Simulation summary

Crystal  Symmetry  System  Functional  Remark  Result  measured
Ba₂Y₂O₅  P2₁/c, #14  -  r2SCAN  doubtful: the cell's symmetry or starting geometry may have kept it from a lower structure  theoretical band gap 3.30 eV  -
Fe7Re6  R-3m  -  PBEsol  -  density of states within about 0.4 eV of the Fermi energy 1.064 states/eV per atom; spin polarisation near the Fermi level -4.56 %; largest local magnetic moment (spin contribution) 1.175 μB  -
orthorhombic perovskite SZO  Pnma, #62  +1% biaxial strain in the (100) plane  rigid-ion Morse (force field)  -  volume 14.2 Å³ per atom  unstrained SrZrO3 (Pnma): volume = 13.79 Å³/atom (diffraction)
MgPb5Se6  R32  -  PBEsol  -  E_form -0.51 eV/atom  -
TlSe-type In₀.₅Ga₀.₅Se  -  started as I4cm  PBEsol  -  volume 24.8 Å³ per atom  -
Ti₃Si₅Ge  C2, #5  -  r2SCAN  -  minimum first-shell distance around Si 2.538 angstrom; maximum distance from Si to its first-shell neighbors 2.801 angstrom  -
Zr₂VAl₃  R3̄m, #166  spins ferromagnetic  LDA  -  magnetic moment per atom 0.00 μB/atom  -
CoNi  R3̄m, #166  -  MEAM (force field)  -  total energy with respect to the P4/mmm structure -7.60 meV atom⁻¹  -
W₂Si  P3̄1m, #162  -1% biaxial strain in the (0001) plane  r2SCAN  -  volume 17.6 Å³ per atom  -
PdZnIn₄  P4/mmm, #123  -  PBEsol  -  minimum optical phonon frequency ω_min at the Γ point (imaginary modes negative) 72.81 cm⁻¹  -
Lu₂TaNbO₈  P2, #3  -  PBEsol  -  E_onset (α = 10 μm⁻¹) 4.165 eV; reflectance (589 nm) 17.19 %; RI at 589 nm 2.417; Im(ñ) at 589 nm 0.000; RI at 193 nm 2.479; Im(ñ) at 193 nm 0.931  -
Cu₂AgIn₄  R3̄m, #166  -  MACE-MPA-0 (machine-learned potential)  -  volume 21.7 Å³ per atom  -